DFT results

- K2S in Fm-3m, +1% uniaxial strain along [111]: HSE06@PBE theoretical band gap E_g 3.3 eV
- Ba2SrCaS4 in Cmmm, no. 65: r2SCAN (remark: doubtful) harmonic mean of the directional hole effective masses 0.581 m_e
- Sr2RuGaN in P4/mmm, no. 123: optPBE-vdW enthalpy of formation -0.5 eV per atom
- TiRuNiAl in F-43m, no. 216: WC mean magnitude of the group velocity on the Fermi surface 3.268 10⁵ m/s
- KCsAl2Si2 in P4mm: LDA enthalpy of formation -0.1 eV per atom
- LaGaSe2 in P21, at 2 GPa: r2SCAN theoretical band gap E_g 0.9 eV
- Hf2PtS5Se in P3m1, no. 156, uniaxial [1-100] strain of -1%: PET-MAD-S 1.6+D3(BJ) (machine-learned potential) (remark: without LO-TO splitting) highest phonon wavenumber at q = 0 (without LO–TO splitting) 339 cm-1
- GaAlSTeSe in P1: LDA average volume per atom 25 Å³/atom
- Na2YSbTe4 in P2/m, no. 10: r2SCAN mean Na-site bond distance (CN = 6) 3.253 angstrom
- TaNbNi4Al6 in I4/mmm, no. 139: PBEsol bulk modulus B 169 GPa
- VAg3Au in Cmcm, no. 63: BEEF-vdW (remark: not the ground state; doubtful) average volume per atom 17 Å³/atom
- YTiPt4Al2 in P-6m2, no. 187, fixed YScPt4Al2 cell: r2SCAN theoretical band gap E_g 0.0 eV
- Mo4AlSiN2 in P-6m2: r2SCAN average volume per atom 12 Å³/atom
- BaSrPdSi in R3m, no. 160: r2SCAN room-temperature resistivity 58 μΩ cm
- Ag2Al5 in C2/m, no. 12, fixed Co2Al5 cell: HISS density of states N(E) averaged over approximately E_F ± 0.2 eV 0.245 states/eV per atom
- Si in Ia-3, +3.6% shear strain between [001] and [110]: SCC-DFTB (tight binding) elastic strain energy 3.800 meV/atom, shear stress component 1.847 GPa
- C in Fd-3m, -0.5% uniaxial strain along [110]: AM05 elastic strain energy 0.563 meV/atom, σ (uniaxial, tension positive) -5.940 GPa
- AlBNP in P3m1, no. 156, ε_biax = +0.75% in the (0001) plane: AM05 theoretical band gap E_g 1.3 eV
- Mg3PI3 in Pm: HSE03 theoretical E_g^dir 3.011 eV
- Cs2CdZnF6 in Fm-3m, no. 225: HSE06 (remark: without LO-TO splitting) highest phonon wavenumber at q = 0 (without LO–TO splitting) 443 cm-1
- alpha-lead(IV) oxide, uniaxial [100] strain of -0.5%: PBEsol average volume per atom 14 Å³/atom; vs experiment: unstrained PbO2 (Pbcn): volume 13.49 Å³/atom (diffraction)
- BaCaCu2Ga2 in P-3m1, no. 164: r2SCAN crystal density 5.317 g/cm^3, average nearest-neighbour interatomic distance 2.809 angstrom, cell parameter a 4.463 angstrom, unit-cell edge length c 8.038 angstrom, mean Ba-site bond distance (CN = 12) 3.567 angstrom
- V2GeC in P63/mmc: PET-OMat-S (machine-learned potential) (remark: without LO-TO splitting) highest phonon wavenumber at q = 0 (without LO–TO splitting) 650 cm-1
- MoPdZn2 in P4/mmm, no. 123: PBEsol C13 153.1 GPa, C33 219.0 GPa, C44 100.9 GPa, ħω_p (directional average) 6.071 eV, basal-plane Drude plasma energy ħω_p 6.259 eV, Drude plasma energy ħω_p along the c axis 5.677 eV